| formula | symmetry | system | functional | remark | result | lab value |
|---|---|---|---|---|---|---|
| YAsTe | Pnma | - | r²SCAN+rVV10 | - | atomic volume 25.1 Å3/atom | - |
| Mo2MnB2 | P4/mbm | (100) surface | r2SCAN meta-GGA | - | γ_surf 3.18 J m⁻² | - |
| Ag2CdSiSe2S2 | C2 | (100) surface | the study of adsorption in HSE06+D4 (starting from r²SCAN's structures) | - | HSE06-D4 E_ad of H 1.66 eV | - |
| SrMg15C8 | F-43m | - | r²SCANh | - | atomic volume 14.0 Å3/atom | - |
| Pd5ZnS | P4/mmm | - | r2SCAN meta-GGA | - | compression modulus 163 GPa | - |
| Ba24Mn7GaO40 | I-4m2 | - | r²SCAN+U | the magnetic order is undecided | largest local moment 2.37 μB; μ_0M 0.04 T; energy gain of the FM state over the most stable alternative spin configuration -2 meV per magnetic atom | - |
| calcium stannate (CaSnO3) | R-3 | (01-12) surface | DD-RSH-CAM, as a correction to r²SCAN | - | E_vac − E_VBM (DD-RSH-CAM) 7.88 eV; DD-RSH-CAM electron affinity 1.49 eV | CaSnO3 (Pnma): ionisation energy = 8.207 eV (film, 17 nm, in situ UPS) |
| Co9GaB8C | Cmcm | no spin | r2SCAN meta-GGA | - | E_form -0.03 eV/atom | - |
| Ta2NbC2 | C2/c | - | r2SCAN meta-GGA | - | surface energy γ of the lowest-energy face in its most stable termination 2.28 J m⁻²; work function ϕ of the energetically favoured termination of the easiest-to-form crystal face 4.05 eV | - |
| V3O7 | C2/c | (100) surface | r²SCAN+U | - | cation-site CO adsorption energy -0.50 eV | - |
| WFe15P64 | P1 | - | r²SCANh | - | E_form -0.24 eV/atom | - |
| Zr5Sb3 | P63/mcm | (0001) surface | r²SCAN+rVV10 | - | γ_surf 1.40 J m⁻² | - |
| Sr2Cd2P3 | C2/m | - | r2SCAN meta-GGA | - | calculated energy gap 0.71 eV | - |
| RbKCO3 | P21/c | - | HSE06 hybrid DFT | - | E_form -1.81 eV/atom | - |
| Hf11N12 | P-1 | - | r2SCAN meta-GGA | - | atomic volume 11.9 Å3/atom | - |
| Sc4Sb3 | I-43d | - | HSE06 hybrid DFT | - | calculated energy gap 0.00 eV | - |